{"compound": "Lu4C3", "space_group": "I-43d, No. 220", "method": "r2SCAN-L", "electron effective mass m* [m_e]": 0.21}
{"compound": "Cu3Ni2Pt", "space_group": "Cm, No. 8", "system": "(010) surface plane, 5.2 Å thin film", "method": "HSE03", "density of electronic states g(E) within roughly 0.2 eV on either side of the Fermi level [states/eV per atom]": 0.279, "spin polarization near E_F [%]": -0.63, "largest single-site spin moment (m_max) [Bohr magnetons]": 1.022}
{"compound": "Pd2Ta", "space_group": "Immm, No. 71", "experiment": "volume = 15.36 Å³/atom (diffraction)", "method": "r2SCAN meta-GGA", "volume [Å^3/atom]": 15.5}
{"compound": "Nb4Ba3KO12", "space_group": "P4/mmm, No. 123", "system": "Nb(i) (q = 0), vs. pure elements, 40 atoms/cell", "method": "GGA-PBEsol", "formation energy [eV]": 6.21}